At the r²SCAN+rVV10 level, monoclinic Ag4Sn (space group P21/m) shows a formation energy from the elements of 0.0 eV atom⁻¹.

At the r2SCAN level, CaZn2F6 (space group Pbcn) shows a formation energy from the elements of -3.1 eV atom⁻¹.

At the r²SCAN+rVV10 level, wurtzite CdS (space group P63mc) shows a formation energy from the elements of -0.8 eV atom⁻¹. As measured, it has a formation enthalpy of -144 kJ/mol, or -0.746 eV/atom (298 K).

According to r²SCAN+rVV10, Pm4HgSe3 (space group I4/mmm) has a formation energy from the elements of -1.8 eV atom⁻¹.

At the r²SCANh level, monoclinic Tl3BSe3 (space group P21/m) shows a formation energy from the elements of -0.4 eV atom⁻¹.

According to r2SCAN, La3Pd3Zn8 (space group Immm) has a formation energy from the elements of -0.5 eV atom⁻¹.

According to r2SCAN, K2Cu2ThS4 (space group C2/m) has a formation energy from the elements of -1.4 eV atom⁻¹.

According to HSE06, rhombohedral SrBiMnFeO6 (space group R3) has a formation energy from the elements of -1.8 eV atom⁻¹.

According to r2SCAN, monoclinic Sc4TaN5 (space group C2/m) has a formation energy from the elements of -2.0 eV atom⁻¹.

At the LDA level, HfTa2N (space group P4/nmm) shows a formation energy from the elements of -1.0 eV atom⁻¹.

At the r2SCAN level, hexagonal Ca3Ir(CN)3 (space group P63/m) shows a formation energy from the elements of -0.8 eV atom⁻¹.

At the r²SCAN+rVV10 level, rhombohedral K3Au3Sb2 (space group R-3m) shows a formation energy from the elements of -0.5 eV atom⁻¹.

At the r2SCAN level, orthorhombic Zr2Al3 (space group Fdd2) shows a formation energy from the elements of -0.6 eV atom⁻¹. In the lab, Zr2Al3 (Fdd2) shows a formation enthalpy of -298 kJ/mol, or -0.6177 eV/atom (orthorhombic Al3Zr2 type (oF40), 298 K, solution calorimetry in liquid Al).

At the r²SCAN+U level, Fe4Ti2O9 (space group Cc) shows a formation energy from the elements of -2.3 eV atom⁻¹.

At the r2SCAN level, orthorhombic Mg3Ir4Sn (space group Pmmm) shows a formation energy from the elements of -0.4 eV atom⁻¹.

At the r2SCAN level, orthorhombic Y3Pd (space group Pnma) shows a formation energy from the elements of -0.5 eV atom⁻¹.

At the r2SCAN level, Sr9Sn3O2 (space group P-3m1) shows a formation energy from the elements of -1.3 eV atom⁻¹.

According to r²SCAN+rVV10, tetragonal BaMg4Ge3 (space group P4/mmm) has a formation energy from the elements of -0.5 eV atom⁻¹.

According to r²SCAN+rVV10, hexagonal TiAsH (space group P-6m2) has a formation energy from the elements of -0.8 eV atom⁻¹.

According to r2SCAN, triclinic Ba2Zr3WF20 (space group P1) has a formation energy from the elements of -3.8 eV atom⁻¹.

At the r²SCAN+rVV10 level, tetragonal ZrTiAs (space group I4/mmm) shows a formation energy from the elements of -1.1 eV atom⁻¹.

According to PBE0, Sr3PrMg8(PO4)8 (space group P3) has a formation energy from the elements of -2.8 eV atom⁻¹.

According to r²SCAN+rVV10, Cd4GeSe6 (space group Cc) has a formation energy from the elements of -0.6 eV atom⁻¹.

At the r2SCAN level, orthorhombic ZrTa2C2 (space group Immm) shows a formation energy from the elements of -0.8 eV atom⁻¹.

At the r2SCAN level, Zn3Al2S6 (space group R3) shows a formation energy from the elements of -1.1 eV atom⁻¹.

At the r²SCAN+U level, La16MgNi7Ir8O48 (space group P-1) shows a formation energy from the elements of -2.5 eV atom⁻¹.

At the r2SCAN level, Sc36Ru24Zn12C (space group Fmm2) (no spin) shows a formation energy from the elements of -0.6 eV atom⁻¹.

According to r2SCAN, orthorhombic Nd3Te2 (space group Pnma) has a formation energy from the elements of -1.4 eV atom⁻¹.

According to r²SCAN+rVV10, monoclinic Ba3BiP (space group P21/c) has a formation energy from the elements of -1.2 eV atom⁻¹.

According to r²SCAN+rVV10, monoclinic CaYBiS4 (space group P2/m) has a formation energy from the elements of -1.7 eV atom⁻¹.

At the r2SCAN level, cubic MnZn (space group Fd-3m) shows a formation energy from the elements of -0.1 eV atom⁻¹.

According to r2SCAN, orthorhombic Fe2Ga (space group Pnma) has a formation energy from the elements of -0.1 eV atom⁻¹.